First-principles data

At the HSE06@PBE level, the (010) face of monoclinic GeSi₂N₄ (P2₁/m) (5.9 Å film) shows a calculated direct band gap of 2.865 eV.

According to PET-MAD-S 1.6 (machine-learned potential), neutral Ga_{Te} in rhombohedral ordered In₀.₅Ga₀.₅Te (R-3m) (28-atom cell, from the pure elements) has an E_f of 0.83 eV.

According to PBEsol, the (001) face of B20 MnSi (4.5 Å film) has a surface formation energy of 2.42 J/m2.

According to r2SCAN, a two-dimensional structure of alpha-GeS (2 layers) has an E_vac − E_VBM of 5.13 eV. Experiment gives GeS (orthorhombic (GeS-type, Pnma)) an ionisation energy of 5.7 eV (photoemission).

At the PBE level, neutral V_{Ge} (next to 1 Ge and 3 Sn) in trigonal SnGeSi (P3m1) (36-atom cell, from the pure elements) shows an E_f of 1.08 eV.

According to HSE06@PBE, monoclinic ordered MgSnSi₀.₅Ge₀.₅O₅ (Cm) has a calculated energy gap of 3.87 eV.

According to PBE+D3, the (11-20) face of rhombohedral ordered Cd₀.₅Zn₀.₅Te (R3m) (8.9 Å film) has an electron affinity (EA) of 3.61 eV.

According to PBEsol+D3(BJ), Hg_{Al} (4-fold site) in olivine-type MgAl₂S₄ (1 in 8) (remark: doubtful: it includes the strain energy of another functional's geometry) has a substitution energy E_sub of 3.73 eV.

According to PBEsol, the (101) surface of Ni2TlS2 (I4/mmm) (7.1 Å film) has a work function of 4.85 eV.

At the r2SCAN level, neutral Sn_{Ge} (site 2 of 5) in monoclinic ordered Ge₂.₅Sn₀.₅N₄ (Pm) (28-atom cell, from the pure elements) (remark: doubtful: it includes the strain energy of another functional's geometry) shows an E_f of 1.21 eV.

According to PBEsol+U, the (10-10) surface of RbFeMo2O8 (P-3m1) (4.9 Å film) has a total magnetic moment per atom of 0.42 μB per atom.

According to rVV10, trigonal TaWSSe₃ (P3m1) (remark: doubtful: the average over energy may be far from the value at the Fermi level itself, and can even change the other way) has an electronic density of states near the Fermi level (within about 0.4 eV) of 0.361 states/eV per atom.

At the LDA level, monoclinic ordered GeS₀.₅Se₀.₅ (P2₁/m) shows a heat of formation of -0.30 eV per atom.

At the PBE level, Ga_{Si} (site 1 of 4) in orthorhombic ordered Sn₀.₃Ge₀.₃Si₀.₄ (Imm2) (12.5% Ga) shows a lattice parameter a of 4.168 Å, a lattice constant b of 4.141 Å, a lattice constant c of 30.08 Å, an average bond length at the dopant site (4 nearest neighbors) of 2.574 Å and a volume change per atom of 0.672 %.

At the PBE level, rhombohedral ordered K₀.₅Li₀.₅Ta₀.₅Nb₀.₅O₃ (R3) (remark: doubtful: the cell and its end members may not have kept one structure) shows a ΔE_mix vs. R3 KLiNb₂O₆ and R3 KLiTa₂O₆ of 5.553 meV/atom.

According to PBE, orthorhombic Ga₄AlB₃N₈ (Pmm2) has a lattice parameter a of 2.930 Å, a lattice constant b of 5.901 Å and a lattice constant c of 8.551 Å.

At the r2SCAN level, the (101) face of B11 TiCu (8.3 Å film) shows a work function of 4.36 eV.

According to SCAN, monoclinic hafnium bromide (HfBr₄) (P2/c) has an electron effective mass of 2.52 m0.

According to PBE, Sc_{Zr} (site 1 of 2) in monoclinic HfZr₂GeO₈ (Pm) (1 in 4) has a calculated widest DOS gap near the Fermi level EF of 3.981 eV and a calculated highest occupied to lowest unoccupied eigenvalue gap of 0.000 eV.

At the PET-OMat-S (machine-learned potential) level, monoclinic ordered Ga₁.₅Al₁.₅N₂P (Cm) shows a bulk modulus B of 126 GPa.

At the LDA level, a two-dimensional structure of monoclinic NbSn₂S₄Se₂ (Cm) (1 layer) shows an electronic density of states near the Fermi level (within about 0.2 eV) of 0.205 states/eV per atom.

At the optB88-vdW level, Li2CoTiO4 (C2/m) shows a calculated widest DOS gap near the Fermi level EF of 0.291 eV and a calculated highest occupied to lowest unoccupied eigenvalue gap of 0.000 eV.

At the revTPSS level, tetragonal Ta-Ti-Ru-Co compound TaTiRu₃Co₃ (P4mm) shows an electronic density of states near the Fermi level (within about 0.4 eV) of 1.200 states/eV per atom.

According to r2SCAN, the (001) surface of beta-TaNO (P21/c) (5.2 Å film) has a surface formation energy of 1.60 J/m2.